We ran MACE-MPA-0 (machine-learned potential) on ordered In0.4Ga0.2Al0.4As in Cm (remark: without LO-TO splitting) and found that its top zone-centre optical mode is 334 cm^-1.

We ran DFT (PBE) on a neutral O vacancy (site 1 of 4) in CsLiH4SO5 in Cm (24-atom cell) and found that its mean radial displacement of the defect's first coordination shell (positive outward) is -0.610 Å and its greatest distance moved by any host atom is 0.686 Å.

We ran DFT (PBE) on a (110)-oriented c-BP surface (4.8 Å slab) (remark: doubtful: it includes the strain energy of another functional's geometry) and found that its surface energy σ is 2.02 J/m2.

When a (11-20)-oriented LiCrPBr surface in P3m1 (5.3 Å slab) is calculated with DFT (PBE), the E_vac − E_VBM is 4.75 eV.

We ran rSCAN on the (110) surface of Al in Fm-3m (4.3 Å film) and found that its theoretical band gap is 0.00 eV. In experiments on bulk Al (Fm-3m), the band gap is 0 eV (a metal, no gap).

We ran DFT-LDA on an ultrathin sheet of orthorhombic SnSe in Pnma (2-layer stack) and found that its E_vac − E_VBM is 4.66 eV. Experiment gives SnSe (orthorhombic (GeS-type, Pnma)) an ionisation energy of 4.92 eV ((100) face, XPS secondary cut-off).

When NaH4PO5 in P21/m is calculated with DFT (PBEsol), the ρ is 2.182 g/cm^3, the nearest-neighbor distance averaged over all atoms is 1.276 Å, the a is 5.368 Å, the lattice parameter b is 6.899 Å, the lattice parameter c is 5.682 Å and the conventional-cell β is 93.48 °. Measurements on NaH4PO5 (Pna21) find a density of 2.04 g/cm³ (293 to 298 K).

When the (100) surface of CdZn2S2Se in Imm2 (4.0 Å film) is calculated with DFT (PBE), the E_vac − E_VBM is 5.83 eV.

We ran r2SCAN meta-GGA on gallium replacing germanium in A15 Nb3Ge in Pm-3n (doped with 25% gallium) and found that its a is 5.148 Å, its average bond length at the dopant site (12 nearest neighbors) is 2.894 Å and its ΔV_atom/V_atom is 0.179 %.

We ran PBE+D3(BJ) on a sheet of NbMoSe4 in Cm (2 layers) and found that its work function is 5.50 eV.

When the neutral magnesium self-interstitial in ordered Mg0.5Zn0.5O in P3m1 (biaxially strained by +2% in the (0001) plane, supercell of 36 atoms, pure-element chemical potentials) is calculated with DFT (PBE) (remark: doubtful: it includes the strain energy of another functional's geometry), the formation energy is 3.18 eV.

We ran DFT (PBE) on a (110)-oriented ordered PbSn2Se1.5Te1.5 surface in P2/m (7.6 Å slab) (remark: doubtful: it includes the strain energy of another functional's geometry) and found that its surface energy σ is 0.26 J/m2.

When a (110)-oriented CuSn4 surface in Ccce (11.1 Å slab) is calculated with revPBE, the work function is 3.93 eV.

We ran DFT (PBE) on the (010) surface of CdZn4S4Te in R3m (4.0 Å film) and found that its CBM depth below vacuum is 3.40 eV.

When the (11-20) surface of delta-AuSn in P63/mmc (6.5 Å film) is calculated with DFT-LDA, the DOS within ~0.2 eV of E_F is 0.692 states/eV per atom.

When the (100) surface of Si5C in Imm2 (7.1 Å film) is calculated with DFT (PBEsol) (remark: doubtful), the DOS within ~0.2 eV of E_F is 0.146 states/eV per atom.

When a (11-20)-oriented ordered Mg0.5Cd0.5Te surface in P3m1 (9.1 Å slab) is calculated with DFT (PBE) (remark: doubtful: it includes the strain energy of another functional's geometry), the surface energy σ is 0.22 J/m2.

When an ultrathin sheet of ZrTe5 in Cmcm (1 layer thick) is calculated with PBE+D3(BJ) (remark: doubtful), the work function is 4.35 eV.

We ran DFT (PBE) on a neutral vacant bismuth site in Ga2SbBi in R3m (28-atom supercell) and found that its DOS within ~0.4 eV of E_F is 0.229 states/eV per atom.

When a (11-20)-oriented PtAu surface in P-6m2 (9.7 Å slab) is calculated with DFT (PBEsol), the nearest-neighbor distance averaged over all atoms is 2.686 Å, the vertical distance between the film's topmost and bottommost nuclei is 8.505 Å and the minimum atomic pair distance r_min is 2.609 Å.

We ran DFT (PBE) on a neutral Al vacancy (site 3 of 5) in WMoAl10 in P312 (36-atom cell) and found that its DOS within ~0.4 eV of E_F is 0.283 states/eV per atom.

We ran optB88-vdW on a (110)-oriented FeNiS4 surface in P2/m (10.8 Å slab) (remark: doubtful) and found that its work function is 4.78 eV.

When a (010)-oriented TiNbGe2 surface in Cmmm (4.7 Å slab) is calculated with DFT (PBEsol), the work function is 3.86 eV.

When the (110) surface of BaMg2Tl in Fm-3m (5.4 Å film) is calculated with DFT (PBEsol), the surface energy σ is 0.44 J/m2.

We ran r²SCAN+D3(BJ) on YOI in P4/nmm and found that its B_0 is 36 GPa.

We ran DFT (PBEsol) on a (001)-oriented pseudobrookite-type Ti3O5 surface (9.9 Å slab) and found that its surface energy σ is 1.11 J/m2.

When a (110)-oriented Sc2PtLi surface in Fm-3m (7.0 Å slab) is calculated with DFT (PBE), the DOS within ~0.2 eV of E_F is 1.193 states/eV per atom.

When WP2 in C2/m is calculated with DFT (PBE), the DOS within ~0.2 eV of E_F is 0.300 states/eV per atom.

When a neutral molybdenum antisite on the selenium site (next to 2 Mo and 1 Ti) in TiMo3S4Se4 in Pmm2 (24-atom supercell, referenced to the pure elements) is calculated with SevenNet-l3i5 (machine-learned potential) (remark: doubtful: it includes the strain energy of another functional's geometry), the formation energy is 3.00 eV.

We ran rev-vdW-DF2 on arsenic replacing tellurium (next to 3 W) in NbWTe4 in P-6m2 (substitution level 1/16) and found that its substitution energy is 0.61 eV.

We ran DFT-LDA on ordered BaI1.75Cl0.25 in Pm (remark: doubtful) and found that its m_h* (harmonic average over directions) is 0.925 m0.

We ran WC on a (111)-oriented face-centered cubic Ag surface (12.0 Å slab) and found that its DOS within ~0.2 eV of E_F is 0.291 states/eV per atom.